Simulation summary

DD-RSH-CAM gives C12H10I2CdN2O4 (P-1) a calculated electronic band gap of 4.2 eV.
DFT-HSE06 gives palmierite-type Ba3Nb2O8 a calculated electronic band gap of 6.2 eV.
r2SCANh gives YScGa2N4 (I-4m2) a calculated electronic band gap of 2.6 eV.
WC gives antiperovskite Sc3InN (Pm-3m) (at 6 GPa) a calculated electronic band gap of 0.0 eV.
DFT-HSE06 gives CoNi4 (I4/mmm) (on the lattice of RhNi4) a calculated electronic band gap of 0.0 eV.
evGW0@r2SCAN gives Na2ZnSnSe4 (I-42m) (at 4 GPa) a calculated electronic band gap of 2.9 eV.
B3LYP predicts that SnTiBr6 (Fm-3m) has a calculated electronic band gap of 2.5 eV.
DFT-PBEsol predicts that Ni2PSb2Cl (P21) has a calculated electronic band gap of 0.0 eV.
HSE03 gives Ni2CoAl3 (P3m1) a calculated electronic band gap of 0.0 eV.
DFT-r2SCAN predicts that In3Ga2P5 (C2) has a calculated electronic band gap of 1.5 eV.
SCAN predicts that TiZrTaSe6 (P3m1) (+1.5% biaxial strain in the (0001) plane) has a calculated electronic band gap of 0.0 eV.
DFT-PBEsol gives A15 Cr3Ge (-3% biaxial strain in the (111) plane) a calculated electronic band gap of 0.0 eV. Measurements on unstrained Cr3Ge (A15, Pm-3n) find a band gap of 0 eV (a metal, no gap).
DFT-HSE06 predicts that Fe6TlGe (P4/mmm) (remark: doubtful: it relaxed to a cell whose proportions differ from the given one's by over 8%) has a calculated electronic band gap of 0.0 eV.
DFT-HSE06 predicts that Pb3Mg2Se2Te3 (Immm) has a calculated electronic band gap of 1.4 eV.
CAM-B3LYP gives zinc-blende GaN (F-43m) (-0.8% uniaxial strain along [110]) a calculated electronic band gap of 6.1 eV. As measured, unstrained GaN (β, F-43m) has a band gap of 3.23 eV (300 K, direct).
HISS predicts that Mn5In2Al (I4/mmm) has a calculated electronic band gap of 0.0 eV.
HSEsol predicts that bcc Sb (at 4 GPa) has a calculated electronic band gap of 0.0 eV. Experiment gives Sb (amorphous) at ambient pressure a band gap of 0.1 eV.
r2SCAN+D3(BJ) gives 1T'-TaTe2 (C2/m) (-3% biaxial strain in the (100) plane) a calculated electronic band gap of 0.0 eV. In the lab, unstrained TaTe2 (C2/m) shows a band gap of 0 eV (metallic, no gap).
r2SCAN+SOC predicts that Sc3Hf2ZrIr6 (Cmmm) has a calculated electronic band gap of 0.0 eV.
DFT-HSE06 gives AuHg2GaSe3S (Cm) a calculated electronic band gap of 0.5 eV.
WC gives ZrTa3 (Fm-3m) a calculated electronic band gap of 0.0 eV.
DFT-r2SCAN gives Rb2AgBiBr6 (Fm-3m) (-2% uniaxial strain along [111]) a calculated electronic band gap of 1.6 eV.
DFT-HSE06 gives Nb4CrOsB4 (P4/m) a calculated electronic band gap of 0.0 eV.
DFT-HSE06 gives CuV2O6 (P-1) (-1.6% biaxial strain in the (001) plane) a calculated electronic band gap of 3.5 eV.